| Compound | Symmetry | System | Functional | Result | measured |
|---|---|---|---|---|---|
| CaPbGe2O6 | Fm-3m | - | HSE06 hybrid DFT | formation energy -1.82 eV/atom | - |
| ZrTi4SiN2 | P-6m2, No. 187 | - | HSE06 hybrid DFT | calculated band gap Eg 0.00 eV | - |
| Hf2GeSiO8 | I-4, No. 82 | - | MACE-MPA-0 (machine-learned potential) | formation energy -3.03 eV/atom | - |
| K2Mg2SbBi | P4mm, No. 99 | - | GGA-PBEsol | elastic stiffness c13 13.44 GPa; elastic stiffness c33 35.79 GPa; elastic stiffness c44 10.73 GPa; Poisson's ratio from the Hill-averaged bulk and shear moduli 0.242; aggregate compressional wave velocity VP 3.282 km/s; transverse sound velocity vt of the polycrystalline aggregate 1.913 km/s | - |
| PbBa4SeI2 | P2/m, No. 10 | under biaxial strain of -3% in the (001) plane | PBEsol+D3 | calculated band gap Eg 0.00 eV | - |
| C6H10N2O4 | Ibam, No. 72 | - | r2SCAN+D3(BJ) | unit cell dimension a 8.260 Å; b lattice parameter 12.23 Å; ρ_calc 1.692 g/cc; average nearest-neighbor distance 1.126 Å; minimum distance from H to its nearest neighbors 1.033 Å; longest H–neighbour distance in the first coordination sphere 1.083 Å | a = 8.251, b = 12.409, c = 7.026 Å (293 K, diffraction, on the paper's own axes) |
| Zn4CdS2Se3 | Imm2, No. 44 | under biaxial strain of -1% in the (100) plane | HSE06 hybrid DFT | longest Se–neighbour distance in the first coordination sphere 2.615 Å; out-of-plane strain ε⊥ for the (100) orientation 0.798 % | - |
| normal spinel magnesium aluminate | - | (110) in-plane biaxial strain of -1.5%, no out-of-plane cell relaxation | SCAN | electron band mass 0.40 m_0 | - |
| TaSr4SbN2O6 | Amm2, No. 38 | - | TASK | reflectance at 589 nm 11.10 %; real part of the complex refractive index at 589 nm 1.999; k (589 nm) 0.000; real part of the complex refractive index at 193 nm 2.318; k (193 nm) 0.983 | - |
| lead metastannate | I4/mcm, No. 140 | - | HSE06 hybrid DFT | calculated band gap Eg 3.01 eV | PbSnO3 (Fd-3m): band gap 2.8 eV (powder, UV-vis diffuse reflectance) |
| ramsdellite titanium dioxide | - | under uniaxial strain of +3% in the [010] direction, other dimensions fixed | GGA-PBEsol | calculated band gap Eg 2.46 eV | unstrained TiO2 (anatase, I41/amd): band gap 3.3 eV |
| intermetallic Pt2FeCo | Imm2, No. 44 | - | HSEsol | DOS near EF (about ±0.2 eV) 0.425 states/eV per atom; spin polarisation in the vicinity of the Fermi level -40.35 %; maximum local spin moment 3.453 Bohr magnetons | - |